Simulation summary

1. FeCr3P6O24 (space group No. 1): r²SCAN+U per-atom electron population of the occupied O(2p) states 4.9, occupied O 2p band center relative to the Fermi level -3.27 eV
2. Sn4Au3AgCa2 (space group No. 115): DFT (r2SCAN) plasma frequency 5.13 eV, RMS Fermi velocity 8.15 ×10⁵ m/s, λ × ρ0 15.9 ×10⁻¹⁶ Ω m², minimum plasma frequency 4.98 eV, ωp,max 5.20 eV, ρ × λ (best axis) 15.0 ×10⁻¹⁶ Ω m²
3. GaNb4C2Sb (space group No. 187): DFT (r2SCAN) R at λ = 450 nm 53 %, R at λ = 550 nm 53 %, R at λ = 633 nm 53 %, R at λ = 650 nm 52 %
4. Co2MnV (space group No. 123): DFT (r2SCAN) fractional change in magnetic moment per fractional change in volume 1.16, modulus of hydrostatic compression 158 GPa
5. GaSiSe3 (space group No. 162): r²SCAN+rVV10 shifted to the HSE06 gap long-wavelength refractive index 2.94, electronic part of the relative permittivity (εel) 8.67, real refractive index (589 nm) 3.47, optical anisotropy Δn in the long-wavelength limit 0.416, birefringence Δn at 589 nm 0.666, energy at which direct absorption first reaches 1 per micrometre 2.20 eV
6. Ni12Ce2P7 (space group No. 174): DFT (r2SCAN) ⟨q_Bader⟩(Ce) 1.51 e, ⟨q_Bader⟩(Ni) 0.11 e, ⟨q_Bader⟩(P) -0.63 e
7. TiHf4Sc (space group No. 5): DFT (r2SCAN) Vzz(Sc) 2.03 ×10²¹ V/m², EFG asymmetry (Sc) 0.35, magnitude of the Sc quadrupole coupling constant 10.8 MHz, highest pure quadrupole resonance frequency of scandium 2.29 MHz, Vzz(Ti) 2.56 ×10²¹ V/m², EFG asymmetry (Ti) 0.48
8. HgBa2AsP (space group No. 36): r²SCAN+rVV10 average volume per atom 31.2 Å3/atom
9. NbTa4C4 (space group No. 87): DFT (r2SCAN) C11 549 GPa, C12 167 GPa, C13 120 GPa, C33 630 GPa, C44 150 GPa, C66 184 GPa
10. WGaBa2O6 (space group No. 166): r²SCAN+U Js 0.085 T
11. CuO (space group I4/m): r²SCAN shifted to the HSE06 gap long-wavelength refractive index 2.53, electronic part of the relative permittivity (εel) 6.38, real refractive index (589 nm) 2.76, optical anisotropy Δn in the long-wavelength limit 0.649, birefringence Δn at 589 nm 0.857, constringence 7.6 [lab value: CuO (C2/c): electronic permittivity 6.45 (polycrystal, ellipsometry); CuO (tenorite, C2/c): refractive index 2.63 (at 589 nm), size of the birefringence 0.54 (single crystal)]
12. PtCsO2 (space group No. 63): hybrid DFT (HSE06) largest sphere-integrated Pt moment magnitude 0.32 Bohr magnetons, largest sphere-integrated O moment magnitude 0.24 Bohr magnetons
13. Ta4ThO12 (space group No. 139): hybrid DFT (HSE06) calculated smallest direct gap 3.63 eV, calculated band-gap energy (incl. SOC) 3.47 eV, calculated minimum direct band gap with spin-orbit coupling 3.57 eV
14. TlKB2Cl8 (space group No. 148): r²SCAN shifted to the HSE06 gap + spin-orbit coupling long-wavelength refractive index 1.75, electronic part of the relative permittivity (εel) 3.07, real refractive index (589 nm) 1.78, optical anisotropy Δn in the long-wavelength limit 0.001, birefringence Δn at 589 nm 0.000, constringence 40
15. ZrAgBr6 (space group No. 12): r²SCAN+rVV10 NN Zr–Br separation 2.57 angstrom, NN Ag–Br separation 2.63 angstrom
16. CoZnSr3O6 (space group No. 15): r²SCAN+U maximum spin moment within an atomic sphere 1.01 Bohr magnetons, average spin splitting within 1 eV below the valence band maximum 0.017 eV, mean spin splitting ⟨ΔEs⟩ of the empty bands (lowest 1 eV) 0.020 eV, altermagnetic stabilisation energy, min E_other − min EAM 0.0 meV per magnetic atom